At the PBEsol+U level, YScSi in No. 139 shows a density of states within about 0.2 eV of the Fermi level of 1.300 states/eV per atom.
At the LDA (VWN) level, Mo in No. 229 (-1% [110] uniaxial strain) shows a density of states within about 0.2 eV of the Fermi level of 0.632 states/eV per atom, a mean Fermi velocity of 7.893 10⁵ m/s, a Drude plasma energy (mean over directions) of 8.715 eV and a resistivity times mean free path, ρλ (mean over directions) of 5.947 10⁻¹⁶ Ω m². Experimentally, Mo (Im-3m) has a product of resistivity and mean free path of 6.2 10⁻¹⁶ Ω m² (film, 295 K, by Fuchs' model, Fuchs-Sondheimer fit of resistivity against thickness). Experimentally, unstrained Mo (Im-3m) has a plasma energy of 5.78 eV (from infrared Drude fit, optical).
At the HSE06 hybrid DFT level, NbRh3In2 in P4/mmm shows a density of states within about 0.2 eV of the Fermi level of 0.412 states/eV per atom, a shear modulus (Hill average) of 74.90 GPa, a Young's modulus (Hill average) of 198.4 GPa, an elastic constant C11 of 265.7 GPa, an elastic constant C12 of 136.8 GPa and an elastic constant C13 of 155.9 GPa.
At the vdW-DF-cx level, Ba2IrZnO6 in No. 225 ((001)-plane biaxial strain: +2%, cell clamped out of plane) (remark: not the ground state) shows a density of states within about 0.2 eV of the Fermi level of 0.400 states/eV per atom, a spin polarisation near the Fermi level of 33.27 % and a largest spin moment on one atom of 1.266 μB.
According to optB88-vdW, TaMo8 in No. 139 has a density of states within about 0.2 eV of the Fermi level of 0.547 states/eV per atom.
According to r2SCAN meta-GGA, Zr2BiSb in R3m (-2.25% uniaxial strain along [0001]) has a density of states within about 0.2 eV of the Fermi level of 0.282 states/eV per atom, a mean Fermi velocity of 2.933 10⁵ m/s, an energy relative to the unstrained cell of 3.008 meV/atom and a uniaxial stress, positive in tension of -1.656 GPa.
At the DFT-LDA level, TiNbMo2O6 in R3 shows a density of states within about 0.2 eV of the Fermi level of 0.765 states/eV per atom, a spin polarisation near the Fermi level of -12.42 % and a largest spin moment on one atom of 0.364 μB.
At the BEEF-vdW level, LaNi3Zn2 in No. 191 shows a density of states within about 0.2 eV of the Fermi level of 0.545 states/eV per atom.
According to BEEF-vdW, SrAu2MgGe in No. 44 has a density of states within about 0.2 eV of the Fermi level of 0.485 states/eV per atom.
At the DFT-LDA level, NbO in Pm-3m (+1% uniaxial strain along [111], other dimensions held) shows a density of states within about 0.2 eV of the Fermi level of 0.395 states/eV per atom, an energy relative to the unstrained cell of 1.716 meV/atom and a uniaxial stress, positive in tension of 4.382 GPa.
At the r2SCAN meta-GGA level, LiRh2Ge in No. 225 shows a density of states within about 0.2 eV of the Fermi level of 0.247 states/eV per atom, a mean Fermi velocity of 8.745 10⁵ m/s, a Drude plasma energy (mean over directions) of 6.296 eV and a resistivity times mean free path, ρλ (mean over directions) of 11.07 10⁻¹⁶ Ω m².
According to SCAN+rVV10, Sc2NiAs in No. 38 ((001)-plane biaxial strain: -3%) has a density of states within about 0.2 eV of the Fermi level of 0.526 states/eV per atom, a mean Fermi velocity of 3.164 10⁵ m/s, an energy relative to the unstrained cell of 26.02 meV/atom and a mean in-plane stress, positive in tension of -7.544 GPa.